Formula, Space group, experiment, Method, Result
hexagonal Bi3(TeO6)(BO3), P63, "a = 8.751, c = 5.898 Å (293 K, diffraction)", B3LYP, lattice parameter a 8.956 Å; c-axis lattice parameter 5.947 Å
cubic Ba2ZnWO6 (barium zinc tungstate), Fm-3m, a = 8.118 Å (diffraction), vdW-DF-cx, lattice parameter a 8.097 Å
tetragonal strontium dicarbide, I4/mmm, "a = 4.12, c = 6.69 Å (C11)", revPBE, lattice parameter a 4.178 Å; c-axis lattice parameter 6.851 Å
hexagonal LaCu2, P6/mmm, "a = 4.346, c = 3.82 Å (300 K, powder X-ray diffraction)", r²SCAN, lattice parameter a 4.298 Å; c-axis lattice parameter 3.868 Å